Simulation summary

[HSE06@PBE] Cd2ZnS2Se(1 0 0) surface (I-4m2, No. 119), 6.1 Å thick: computed minimum direct band gap = 2.413 eV
[rev-vdW-DF2] Janus PtSSe (P3m1, No. 156), 2D form, 3L (remark: doubtful: the gap is so narrow that the bands may be crossed or inverted): computed minimum direct band gap = 0.697 eV
[DFT (r2SCAN)] PdF2-type magnesium fluoride(0 0 1) surface, 4.9 Å thick: computed minimum direct band gap = 6.753 eV; vs experiment: bulk MgF2 (P42/mnm): optical gap 11.8 eV (single crystal, approximate one-photon absorption edge)
[DFT (PBEsol)] ordered In0.5Ga0.5As(11-20) surface (P3m1, No. 156), 8.3 Å thick: computed minimum direct band gap = 1.226 eV; vs experiment: bulk In0.5Ga0.5As (alloy, F-43m): band gap 0.75 eV
[HSE06@PBE] scotlandite (lead sulfite), (0 1 0)-oriented surface, 8.1 Å thick: computed minimum direct band gap = 3.698 eV
[DFT-LDA] YAlN2(11-20) surface (R-3m, No. 166), 4.8 Å thick: computed minimum direct band gap = 0.417 eV
[DFT-LDA] wurtzite gallium arsenide(10-10) surface (P63mc, No. 186), 6.9 Å thick: computed minimum direct band gap = 1.128 eV; vs experiment: bulk GaAs (F-43m): band gap 1.43 eV (bulk)
[HSE06@PBE] rock-salt BaO (Fm-3m), (110) surface, 9.8 Å film: computed minimum direct band gap = 2.772 eV; vs experiment: bulk BaO (NaCl type, Fm-3m): smallest direct gap 3.98 eV (single crystal, 2 K, direct gap at X point)
[DFT-LDA] ScZnInO4 (R3m): computed minimum direct band gap = 1.770 eV
[WC] InBPSb(11-20) surface (P3m1, No. 156), 3.9 Å thick: computed minimum direct band gap = 0.999 eV
[HSE06@PBE] diindium pentatelluride (Cmc21, No. 36), 2D form, 2L: computed minimum direct band gap = 1.545 eV
[HSE06@PBE] SnSi2(0 1 0) surface (Imm2, No. 44), 18.4-Å-thick slab passivated with hydrogen: computed minimum direct band gap = 1.042 eV
[DFT-LDA] GaAlNAs(11-20) surface (P3m1, No. 156), 5.3 Å thick: computed minimum direct band gap = 1.116 eV
[HSE06@PBE] tantala (Pmmn, No. 59): computed minimum direct band gap = 4.626 eV; vs experiment: Ta2O5 (Amm2): band gap 4.0 eV (powder, diffuse reflectance)
[HSE06@PBE] hexagonal sodium antimonide(0001) surface, 9.5 Å thick: computed minimum direct band gap = 1.126 eV; vs experiment: bulk Na3Sb (α, P63/mmc): band gap 1.1 eV
[DFT (PBE)] WMoSe3Te (Pmc21, No. 26): computed minimum direct band gap = 1.003 eV
[DFT (PBE)] zinc-blende GaN (F-43m), (110) surface, 15.9 Å film: computed minimum direct band gap = 1.659 eV; vs experiment: bulk GaN (zincblende, F-43m): band gap 3.3 eV (0 K, direct)
[DFT (PBEsol)] Al2O3 (P3121), (0001) surface, 5.5 Å film: computed minimum direct band gap = 3.625 eV; vs experiment: bulk Al2O3 (hR10, R-3c): band gap 8.7 eV (ceramic, >99% purity)
[DFT (PBEsol)] In2AlSb2As(11-20) surface (P3m1, No. 156), 6.6 Å thick (remark: doubtful: the gap is so narrow that the bands may be crossed or inverted): computed minimum direct band gap = 0.405 eV
[HSE06@PBE] bismuth telluride (R-3m, No. 166): computed minimum direct band gap = 0.514 eV; vs experiment: smallest direct gap 0.18 eV
[hybrid DFT (HSE06)] YSc2N3(0 1 0) surface (Immm, No. 71), 4.7 Å thick: computed minimum direct band gap = 1.602 eV
[HSE06@PBE] rock salt sodium hydride(0 0 1) surface, 12.0 Å thick: computed minimum direct band gap = 4.865 eV
[DFT-LDA] InGa2As3(1 0 0) surface (Imm2, No. 44), 6.1 Å thick: computed minimum direct band gap = 0.721 eV
[DFT (PBEsol)] In2AlAs3(1 0 0) surface (I-4m2, No. 119), 4.2 Å thick: computed minimum direct band gap = 1.560 eV
[PBE+D3(BJ)] CuPt-ordered GaP0.5As0.5(11-20) surface, 8.0 Å thick: computed minimum direct band gap = 1.532 eV; vs experiment: GaP0.5As0.5 (alloy, F-43m): smallest direct gap 2.04 eV (polycrystal, 1e+17 carriers per cm³, 300 K, electroreflectance)
[DFT (PBE)] B1 scandium nitride(1 1 0) surface, 9.6 Å thick: computed minimum direct band gap = 0.809 eV; vs experiment: bulk ScN (rock-salt, Fm-3m): smallest direct gap 2.1 eV
[rev-vdW-DF2] rhombohedral indium monoselenide, 2D form, 1-layer slab: computed minimum direct band gap = 1.639 eV; vs experiment: bulk InSe (rhombohedral, R3m): smallest direct gap 1.35 eV
[PW91] ordered Sn0.5Ge0.25Si0.25(11-20) surface (R3m, No. 160), 8.5-Å-thick slab passivated with hydrogen: computed minimum direct band gap = 0.974 eV
[PBE0@PBE] Ga2AlP2As (Cm), (010) surface, 3.9 Å film: computed minimum direct band gap = 3.475 eV
[hybrid DFT (HSE06)] rock salt zinc oxide(1 1 0) surface, 12.1 Å thick: computed minimum direct band gap = 1.647 eV; vs experiment: bulk ZnO (wurtzite, P63mc): band gap 3.2 eV
[HSE06@PBE] high-temperature clinoenstatite (magnesium metasilicate), (0 0 1)-oriented surface, 4.9 Å thick: computed minimum direct band gap = 5.139 eV; vs experiment: bulk MgSiO3 (enstatite, Pbca): band gap 8.8 eV (300 K, normal-incidence specular reflectance)
[DFT (r2SCAN)] BaTeS2 (P-421m), (100) surface, 7.2 Å film: computed minimum direct band gap = 1.819 eV